Calculated properties

We ran DFT-LDA on Rh3Pb2Se2 in R-3m and found that its electronic DOS in a window of about ±0.2 eV centered on the Fermi energy is 0.473 states/eV per atom.

When unstrained VNi2 (Immm) is measured, the volume is 11.57 Å³/atom (diffraction). We ran MEAM (force field) on Pt2Mo-type VNi2 (-3% axial strain in the [010] direction) (remark: doubtful: it relaxed to a cell whose proportions differ from the given one's by over 8%) and found that its mean atomic volume is 12.0 Å³ per atom.

When Ti2MoWCN in No. 44 (+1.5% biaxial strain parallel to (001)) is calculated with DFT (PBE), the electronic DOS in a window of about ±0.2 eV centered on the Fermi energy is 0.867 states/eV per atom, the strain-induced change in total energy is 7.879 meV per atom and the avg. in-plane stress (+ = tension) is 6.270 GPa.

We ran PET-OMat-S (machine-learned potential) on NiCu4Zn5 in P4/mmm (+1.6% biaxial strain in the (001) plane, other dimensions held) and found that its strain-induced change in total energy is 4.670 meV per atom and its avg. in-plane stress (+ = tension) is 3.495 GPa.

We ran LAK on ScAuGa in No. 186 and found that its electronic DOS in a window of about ±0.2 eV centered on the Fermi energy is 0.569 states/eV per atom.

We ran DFT (PBE) on 2H-SiC in P63mc (started as wurtzite) (remark: doubtful: it includes the strain energy of another functional's geometry) and found that its E − E(C2/m) is -712.0 meV per atom.

When Y2MgSnO6 in No. 123 is calculated with DFT (PBEsol), the mean atomic volume is 12.0 Å³ per atom.

When Ni3Zn in No. 221 (keeping the Ni3Si lattice) is calculated with WC, the electronic DOS in a window of about ±0.2 eV centered on the Fermi energy is 1.017 states/eV per atom, the average band velocity magnitude at E_F is 2.544 10⁵ m/s, the spin polarization near the Fermi level is -30.22 % and the highest spin moment of any atom is 0.411 Bohr magnetons.

When a nanosheet of platinum ditelluride (PtTe2) is calculated with DFT (PBEsol), the electron affinity is 4.06 eV.

We ran MS2 on scheelite-type zirconium orthogermanate (+2.4% biaxial strain parallel to (110)) and found that its calculated E_gap is 4.13 eV.

We ran DFT (PBE) on Ta2TiC3 in P-3m1 (-0.75% biaxial strain in the (11-20) plane) and found that its unit-cell parameter a is 3.127 Å, its cell length c is 7.603 Å, its volumetric mass density is 11.43 g/cc, its average nearest-neighbour interatomic distance is 2.195 Å, its d_min(C–first shell) is 2.182 Å and its maximum first-shell C–neighbour separation r_max is 2.234 Å.

We ran PET-OMAD-S (machine-learned potential) on ordered ZnTe0.75Se0.25 in No. 215 and found that its VRH shear modulus G is 23.96 GPa, its Hill-averaged Young's modulus is 62.20 GPa, its C11 is 71.78 GPa, its C12 is 41.15 GPa, its C44 is 32.34 GPa and its Voigt-Reuss-Hill Poisson ratio ν_VRH is 0.298.

When Mg4As2Se in No. 187 is calculated with DFT (PBEsol), the mean atomic volume is 27.1 Å³ per atom.

We ran DFT (PBE) on GeSc2Se2Te2 in No. 44 (-2.4% axial strain in the [001] direction) and found that its mean atomic volume is 26.2 Å³ per atom.

When Ge3SnI8 in P3m1 is calculated with HSE06@PBE, the calculated E_g^dir is 2.232 eV.

We ran RPBE+D3 on NaSrIn3P4 in No. 215 (remark: without LO-TO splitting) and found that its ω_max(Γ) is 354 cm-1.